Simulation summary

PET-OMat-S (machine-learned potential) predicts that Ru3CoCu6Al2 in Cm has a bulk modulus B of 169 GPa.
PET-OMat-S (machine-learned potential) predicts that CaSnS2 in P4/mmm has a bulk modulus B of 55 GPa.
DFT-HSE06 gives C$_2$Mn$_4$PSe in P$\bar{6}$m2 (remark: doubtful) a bulk modulus B of 98 GPa.
MACE-MPA-0 (machine-learned potential) predicts that BaSr2MgTe4 in P2/m has a bulk modulus B of 35 GPa.
vdW-DF gives Br$_6$HfSn in C2/m a bulk modulus B of 14 GPa.
MACE-MPA-0 (machine-learned potential) predicts that Ti2Ni6B in Fm-3m has a bulk modulus B of 187 GPa.
Stillinger-Weber (force field) predicts that Hg$_6$S$_3$SeTe$_2$ in Cm has a bulk modulus B of 54 GPa.
PET-OMat-S (machine-learned potential) predicts that LiO$_4$RbW in P6$_3$ (at the lattice parameters of RbLiCrO$_4$) has a bulk modulus B of 42 GPa.
SevenNet-0 (machine-learned potential) gives GaMnNi$_6$ in P4/mmm a bulk modulus B of 149 GPa.
DFT-PBEsol gives TaNb2W4Ti in R-3m a bulk modulus B of 240 GPa.
PET-OMat-S (machine-learned potential) predicts that Al$_4$Ga$_2$NiY in R$\bar{3}$m has a bulk modulus B of 75 GPa.
DFT-HSE06 predicts that BaPRu$_2$Sb in I4mm (at the lattice parameters of BaRu$_2$AsP) has a bulk modulus B of 108 GPa.
Measurements on Au (Fm-3m) find a bulk modulus of 173 GPa. DFT-PBEsol gives gold in Cmcm a bulk modulus B of 172 GPa.
SevenNet-0 (machine-learned potential) gives SnZr$_2$ in P6$_3$/mmc (at the lattice parameters of Ti$_2$Sn) a bulk modulus B of 246 GPa.
DFT-PBEsol gives barium nickel tungstate in Fm$\bar{3}$m a bulk modulus B of 148 GPa.
DFT-HSE06 predicts that GaGeSc in Cmcm (at the lattice parameters of ScSiGe) has a bulk modulus B of 101 GPa.